DFT results

| Crystal | Space group | Theory | Remark | Mean atomic volume [Å^3/atom] | expt. |
|---|---|---|---|---|---|
| rhombohedral Ga2Al3As4Sb | #160 | PET-OMat-S (machine-learned potential) | - | 24.9 | - |
| corundum-type vanadium sesquioxide | - | PBE | - | 9.8 | volume = 9.88 Å³/atom (diffraction) |
| α-quartz SiO2 | P3221 | PBE | - | 13.4 | volume = 12.56 Å³/atom (diffraction) |
| orthorhombic Nb2WVO8 | #35 | PET-OMat-S (machine-learned potential) | not the ground state; doubtful: it relaxed to a cell whose proportions differ from the given one's by over 8% | 12.2 | - |
| orthorhombic InGaS2Te | #44 | PBEsol | - | 28.0 | - |
| orthorhombic Hf2TaGe4Si2 | #21 | PET-OMat-S (machine-learned potential) | - | 16.8 | - |
| PtFeCoNi5 | Immm | EAM (force field) | - | 11.1 | - |
| ScAlN2 | R-3m | PET-MAD-S 1.6 (machine-learned potential) | - | 9.7 | - |
| wurtzite mercury selenide | #186 | PBEsol | - | 29.1 | HgSe (F-43m): volume = 28.07 Å³/atom (diffraction) |
| monoclinic WMo2Re2S10 | #8 | PBE+D3(BJ) | - | 17.3 | - |
| phi-AgIn2 | - | r²SCAN | - | 22.4 | volume = 22.17 Å³/atom (diffraction) |
| alpha-SnO | P4/nmm | LDA | - | 17.0 | volume = 17.48 Å³/atom (diffraction) |